Formula & Symmetry & expt. & Theory & Average volume per atom [Å³ per atom] \\
\hline
Cd2SeTe & P3m1 & - & bond-order (force field) & 30.7 \\
InGaAl2SbAs3 & Pm & - & PET-OMat-S (machine-learned potential) & 26.6 \\
MgGe$_5$O$_6$ & Pmm2, no. 25 & - & r2SCAN+rVV10 & 14.4 \\
Al$_3$GaO$_6$ & Cm, no. 8 & - & PET-OMAD-S+D3(BJ) (machine-learned potential) & 9.5 \\
MoCoSi & F-43m & - & DFT-PBEsol & 13.8 \\
Cd$_3$Hg$_2$Se$_5$ & I-4m2, no. 119 & - & PET-OMAD-S (machine-learned potential) & 28.4 \\
zinc-blende SnGe & - & - & DFT-PBEsol & 28.8 \\
Ge$_4$Si & C2/m, no. 12 & - & SevenNet-0 (machine-learned potential) & 22.8 \\
SnSi$_3$Ge$_4$ & P-43m, no. 215 & - & DFT-PBE & 23.7 \\
TeSe$_3$ & Cmmm, no. 65 & - & DFT-PBEsol & 23.9 \\
Al2TaNbO8 & Cm & - & DFT-PBE & 12.3 \\
CaAgP & P-62m, no. 189 & volume 19.93 Å³/atom (diffraction) & DFT-PBEsol & 19.1 \\